{"compound": "Zr₃N₂O₃", "space_group": "#63", "system": "+1% [001] uniaxial strain", "method": "PET-OMAD-S (machine-learned potential)", "V/N [Å³ per atom]": 14.2}
{"compound": "NiCrP (nickel chromium phosphide)", "space_group": "#189", "method": "DFT (PBE)", "net magnetic moment μ [Bohr magnetons per atom]": 0.39, "experiment": "NiCrP (Pnma): net moment 0.272 μB/atom (with 9.7% by weight of a second NiCrP phase, at 4.2 K, from an Arrott plot of magnetisation, on a polycrystal)"}
{"compound": "ordered Sn₀.₃₇₅Ge₀.₃₇₅Si₀.₂₅", "space_group": "#25", "system": "+1% [010] uniaxial strain", "method": "PET-OMAD-S (machine-learned potential)", "V/N [Å³ per atom]": 26.3}
{"compound": "ordered Sn₀.₅Ge₀.₅Se₀.₅Te₀.₅", "space_group": "#38", "system": "(001) in-plane biaxial strain of -2.25%, no out-of-plane cell relaxation", "method": "DFT (PBEsol)", "mean nearest-neighbour distance [Å]": 2.799, "shortest Se nearest-neighbour distance [Å]": 2.654, "maximum distance from Se to its first-shell neighbors [Å]": 3.115}